{"formula": "TaVS₄ (tantalum vanadium sulfide)", "sg": "C2/m", "xc": "PBEsol+DMFT", "highest long-lived on-site d-electron moment in the paramagnetic (PM) phase [Bohr magnetons]": 0.922, "largest instantaneous d-electron local moment [Bohr magnetons]": 1.958, "quasiparticle mass enhancement factor m*/mb": 1.781}
{"formula": "Co-Ni-Cu compound Co₃NiCu₂", "sg": "P4mm", "xc": "PET-OMat-S (machine-learned potential)", "mean atomic volume [A^3/atom]": 11.2}
{"formula": "Sr₂Fe₂BiSbN", "sg": "Cm", "xc": "PET-OMat-S (machine-learned potential)", "mean atomic volume [A^3/atom]": 22.5}
{"formula": "Mn-Pd-In-Bi compound Mn₂Pd₄InBi", "sg": "R3̄m", "xc": "MACE-MPA-0 (machine-learned potential)", "remark": "without LO-TO splitting", "top zone-centre optical mode [cm-1]": 159}
{"formula": "Sc-Co-Pt compound Sc₃CoPt₂", "sg": "P4/mmm", "case": "biaxially strained by +1.5% in the (001) plane", "xc": "SCAN", "remark": "doubtful", "net magnetic moment μ [μ_B/atom]": 0.14}
{"formula": "nickel diselenide", "sg": "P6₃/mmc", "xc": "r2SCAN meta-GGA", "remark": "doubtful: it includes the strain energy of another functional's geometry", "energy relative to the pyrite phase [meV/atom]": 109.8}
{"formula": "Ca2AuP", "sg": "R3m", "xc": "DFT (PBEsol)", "mean atomic volume [A^3/atom]": 25.9}
{"formula": "Hf2VTe6", "sg": "C2/m", "xc": "HSEsol", "net magnetic moment μ [μ_B/atom]": 0.17}
{"formula": "double perovskite barium manganese tungstate", "experiment": "ordered moment = 4.5 μB (cubic double perovskite, for Mn, 2 K, neutron powder diffraction)", "xc": "r2SCAN meta-GGA", "remark": "not the ground state", "maximum site-projected spin moment [Bohr magnetons]": 4.493}
{"formula": "NaIn2Br3", "sg": "Immm", "xc": "WC+SOC", "calculated band-gap energy [eV]": 1.58}
{"formula": "NiAl5", "sg": "P-3m1", "xc": "MACE-MPA-0 (machine-learned potential)", "G_Hill [GPa]": 32.16, "Young's modulus E in the Hill approximation [GPa]": 86.29, "elastic stiffness coefficient c11 [GPa]": 127.8, "elastic stiffness coefficient c12 [GPa]": 71.73, "elastic stiffness coefficient c13 [GPa]": 68.10, "elastic stiffness coefficient c33 [GPa]": 147.3}
{"formula": "Cr-Fe-Pd compound CrFe₅Pd", "sg": "R3m", "xc": "r2SCAN meta-GGA", "remark": "doubtful", "net magnetic moment μ [μ_B/atom]": 1.79}
{"formula": "CSe", "sg": "Pnma", "xc": "B3LYP", "calculated direct gap Eg,dir [eV]": 4.545}
{"formula": "CrAu3", "sg": "Pm-3m", "case": "+2% biaxial strain in the (001) plane, other dimensions held", "xc": "DFT-LDA", "calculated band-gap energy [eV]": 0.00}
{"formula": "Na₂SiN₂", "sg": "C2/m", "case": "same cell size and shape as Na₂CN₂", "xc": "DFT-LDA", "mh* (harmonic average over directions) [m0]": 1.294}
{"formula": "K₃Na₂AuO₂Te", "sg": "P4̄m2", "case": "biaxially strained by +2% in the (001) plane", "xc": "DFT-LDA", "electron band mass [m0]": 1.04}